Calculated properties

SrCa3O4 (Pm-3m)
functional: HSE
computed least direct gap: 5.02 eV
computed band gap with spin-orbit coupling: 4.98 eV

Cu2CoSiO5 (C2/m)
functional: r2SCAN+U
density: 4.74 g/cm³
energy above competing phases: 23 meV/atom

InBi (indium bismuthide) (Fm-3m)
functional: r2SCAN+rVV10
bulk modulus: 51 GPa

AlSiSe3 (P-31m)
functional: derived from diffusion Monte Carlo on cohesion (with LDA's fixed nodes) and from the RPA on formation and cohesion (on r2SCAN's orbitals)
shortfall of the RPA's cohesive energy: 0.21 eV per atom

ScMoSi (Pnma)
functional: r²SCAN
shear modulus: 92 GPa
Young's modulus: 230 GPa

1T-Li2NiO2
functional: r2SCAN+U
shear modulus: 83 GPa
Young's modulus: 206 GPa

NaCdVO4 (Cmcm)
functional: the RPA on formation and cohesion (on r2SCAN's orbitals)
formation energy by the RPA: -2.10 eV per atom

ilmenite-type LN (R-3)
functional: r²SCAN
density: 4.41 g/cm³
energy above competing phases: 31 meV/atom
cohesive energy: 6.07 eV/atom
measured: LiNbO3 (R3c): density = 4.7 g/cm³ (single crystal, Li-deficient)

Mg2RuH6 (Fm-3m)
functional: r²SCAN
shear modulus: 57 GPa
Young's modulus: 139 GPa

Mg4Pt2Ag (R-3m)
functional: r²SCAN
shear modulus: 35 GPa
Young's modulus: 93 GPa

Ti2GaC MAX phase
functional: r²SCAN
energy of formation: -0.85 eV per atom

tetragonal calcium titanium oxide perovskite, (100) surface
functional: r²SCAN
ionization potential: 6.55 eV

NdSb3Te6 (R3m)
functional: HSE
remark: 4f levels left out
computed least direct gap: 0.67 eV

SrBe2N2 (I4/mcm)
functional: HSE
computed least direct gap: 3.18 eV

AgBr2Cl (P21/m)
functional: r²SCAN
density: 4.47 g/cm³
cohesive energy: 2.01 eV/atom

Eu2IrGa3 (Cm)
functional: r²SCAN
volume: 21.5 Å³ per atom
measured: Eu2IrGa3 (P63/mmc): volume = 20.23 Å³/atom (293 K, diffraction)

PtSnS (P213)
functional: HSE
computed band gap: 1.14 eV

Tl2LaBr5 (Pnma)
functional: G0W0@HSE06
least direct gap by G0W0 from HSE06: 5.28 eV
excess of the least direct gap over the band gap by G0W0 from HSE06: 0.00 eV

LaMg2Ni (Cmcm), (010) surface, non-spin-polarized
functional: r2SCAN+rVV10
work function: 2.75 eV

Ti2MoC2 (C2/m)
functional: r²SCAN
bulk modulus: 196 GPa

ZnZrF6 (zinc hexafluorozirconate) (Fm-3m)
functional: r²SCAN
volume: 16.3 Å³ per atom

Sm2WN4 (Fddd), (111) surface
functional: r²SCAN
remark: 4f levels left out
ionization potential: 2.85 eV

Ta3Si2 (P4/mbm)
functional: r²SCAN
energy of formation: -0.61 eV per atom

CuAl2-type Ta2Ni, (100) surface, non-spin-polarized
functional: r²SCAN
work function: 3.67 eV